{"compound": "Sn2PbSi", "space_group": "P-6m2", "method": "r²SCAN", "lowest optical phonon frequency at Γ (imaginary shown as negative) [cm^-1]": 20.37}
{"compound": "BaCa2SeO6", "space_group": "R-3", "system": "+1% biaxial strain in the (0001) plane", "method": "HSE06", "lowest optical phonon frequency at Γ (imaginary shown as negative) [cm^-1]": 91.46}
{"compound": "Sn3Si7", "space_group": "I-4m2", "system": "at 1 GPa", "method": "GGA-PBEsol", "lowest optical phonon frequency at Γ (imaginary shown as negative) [cm^-1]": 26.54}
{"compound": "Rb2TlRhF6", "space_group": "Fm-3m", "method": "B1WC", "lowest optical phonon frequency at Γ (imaginary shown as negative) [cm^-1]": -70.79}
{"compound": "K4IBrCl2F4", "space_group": "Amm2", "system": "-4.5% biaxial strain in the (001) plane, other dimensions held", "method": "r²SCAN", "lowest optical phonon frequency at Γ (imaginary shown as negative) [cm^-1]": 45.13, "average electronic part of the relative permittivity": 2.677, "polarization-averaged long-wavelength refractive index": 1.636}
{"compound": "lanthanum vanadate", "space_group": "I41/a", "system": "at p = 1.5 GPa", "method": "r²SCAN", "lowest optical phonon frequency at Γ (imaginary shown as negative) [cm^-1]": 106.1, "average electronic part of the relative permittivity": 4.515, "polarization-averaged long-wavelength refractive index": 2.125, "Δn (ne − no)": -0.062}
{"compound": "B3N2P", "space_group": "I-4m2", "method": "vdW-DF3-opt1", "lowest optical phonon frequency at Γ (imaginary shown as negative) [cm^-1]": 352.7}
{"compound": "vanadium zinc nitride V2ZnN", "space_group": "R-3m", "method": "PET-OMat-S (machine-learned potential)", "lowest optical phonon frequency at Γ (imaginary shown as negative) [cm^-1]": 122.6}
{"compound": "beryllium peroxide", "space_group": "Pa-3", "system": "under biaxial strain of -1% in the (001) plane", "method": "r2SCAN+D3(BJ)-ATM", "lowest optical phonon frequency at Γ (imaginary shown as negative) [cm^-1]": 336.6, "average electronic part of the relative permittivity": 3.524, "polarization-averaged long-wavelength refractive index": 1.877}
{"compound": "magnesium metaphosphate", "space_group": "P-31m", "method": "HSE06", "lowest optical phonon frequency at Γ (imaginary shown as negative) [cm^-1]": 277.8}
{"compound": "Zr2Co intermetallic", "space_group": "I4/mcm", "method": "MACE-MPA-0 (machine-learned potential)", "lowest optical phonon frequency at Γ (imaginary shown as negative) [cm^-1]": 91.87}
{"compound": "calcium aluminum telluride CaAl2Te4", "space_group": "Cccm", "method": "r²SCAN", "lowest optical phonon frequency at Γ (imaginary shown as negative) [cm^-1]": 28.84, "κl,avg (300 K) [W/m·K]": 1.163, "isotopically pure lattice thermal conductivity κ_pure at 300 K, averaged over x, y and z [W/m·K]": 1.171}
{"compound": "black phosphorus", "space_group": "Cmce", "system": "sheared by +4.5% between the [100] and [001] axes", "method": "r2SCAN+D3(BJ)", "lowest optical phonon frequency at Γ (imaginary shown as negative) [cm^-1]": 132.6}
{"compound": "Mg3CdS2Te2", "space_group": "Pm", "system": "under biaxial strain of +1.5% in the (001) plane", "method": "GGA-PBEsol", "lowest optical phonon frequency at Γ (imaginary shown as negative) [cm^-1]": 39.03}
{"compound": "Hf2Ti2GeSi", "space_group": "P4mm", "method": "r²SCAN", "lowest optical phonon frequency at Γ (imaginary shown as negative) [cm^-1]": 103.5}
{"compound": "rhombohedral aluminum carbide", "space_group": "R-3m", "system": "sheared by +2.25% between the [1-100] and [0001] axes", "experiment": "unstrained Al4C3 (R-3m): refractive index = 2.7 (at 589 nm, single value)", "method": "r²SCAN", "lowest optical phonon frequency at Γ (imaginary shown as negative) [cm^-1]": 176.9, "average electronic part of the relative permittivity": 7.248, "polarization-averaged long-wavelength refractive index": 2.692}
{"compound": "HfSeTe", "space_group": "P3m1", "system": "at p = 4.5 GPa", "method": "r2SCAN+rVV10", "lowest optical phonon frequency at Γ (imaginary shown as negative) [cm^-1]": 103.0}
{"compound": "Nb2Pt3 intermetallic", "space_group": "I4/mmm", "system": "constrained to the Hf2Pt3 lattice", "method": "PET-OMat-S (machine-learned potential)", "lowest optical phonon frequency at Γ (imaginary shown as negative) [cm^-1]": -51.65}
{"compound": "ZnCdSi2As4", "space_group": "I-4", "system": "under biaxial strain of +2% in the (100) plane", "method": "PET-MAD-S 1.6 (machine-learned potential)", "lowest optical phonon frequency at Γ (imaginary shown as negative) [cm^-1]": 64.66}
{"compound": "TaMo5 intermetallic", "space_group": "Cmmm", "system": "at p = 5 GPa", "method": "HSE06", "lowest optical phonon frequency at Γ (imaginary shown as negative) [cm^-1]": 167.9}
{"compound": "VHf3CN2", "space_group": "I4mm", "method": "MACE-MPA-0 (machine-learned potential)", "lowest optical phonon frequency at Γ (imaginary shown as negative) [cm^-1]": 123.4}
{"compound": "niobium ruthenium aluminum carbide Nb6RuAlC4", "space_group": "P-6m2", "method": "PET-MAD-S 1.6 (machine-learned potential)", "lowest optical phonon frequency at Γ (imaginary shown as negative) [cm^-1]": 47.21}
{"compound": "strontium calcium magnesium selenide SrCaMgSe3", "space_group": "C2/c", "method": "PET-OMat-S (machine-learned potential)", "lowest optical phonon frequency at Γ (imaginary shown as negative) [cm^-1]": -69.21}
{"compound": "Pb4Mg2S3Se3", "space_group": "Cm", "method": "HSE06", "lowest optical phonon frequency at Γ (imaginary shown as negative) [cm^-1]": 37.86}
{"compound": "SnZnLi2SeTe3", "space_group": "Cm", "method": "MACE-MPA-0 (machine-learned potential)", "lowest optical phonon frequency at Γ (imaginary shown as negative) [cm^-1]": 49.21}
{"compound": "orthorhombic lanthanum tantalate", "experiment": "LaTaO4 (monoclinic P21/c): electronic permittivity = 4.63 (ceramic, 300 K, infrared reflectivity fit)", "method": "GGA-PBEsol", "lowest optical phonon frequency at Γ (imaginary shown as negative) [cm^-1]": 55.46, "average electronic part of the relative permittivity": 5.158, "polarization-averaged long-wavelength refractive index": 2.271}
{"compound": "MoFe3Si2", "space_group": "P4/mmm", "system": "+1.6% uniaxial strain along [001], other dimensions held", "method": "r²SCAN", "lowest optical phonon frequency at Γ (imaginary shown as negative) [cm^-1]": 142.4}
{"compound": "Ba2La2Ag2SeS5", "space_group": "Cm", "method": "GGA-PBEsol", "lowest optical phonon frequency at Γ (imaginary shown as negative) [cm^-1]": 20.77}
{"compound": "SnCdCu2SSe3", "space_group": "Cm", "system": "+3% axial strain in the [010] direction", "method": "GGA-PBEsol", "lowest optical phonon frequency at Γ (imaginary shown as negative) [cm^-1]": 48.16}
{"compound": "TiPd2", "space_group": "I4/mmm", "method": "GGA-PBEsol", "lowest optical phonon frequency at Γ (imaginary shown as negative) [cm^-1]": 142.5}
{"compound": "Sc2AgSn intermetallic", "space_group": "Fm-3m", "method": "rev-vdW-DF2", "lowest optical phonon frequency at Γ (imaginary shown as negative) [cm^-1]": 86.03}
{"compound": "barium calcium silver arsenide BaCaAg2As2", "space_group": "P-3m1", "method": "optB88-vdW", "lowest optical phonon frequency at Γ (imaginary shown as negative) [cm^-1]": 31.97}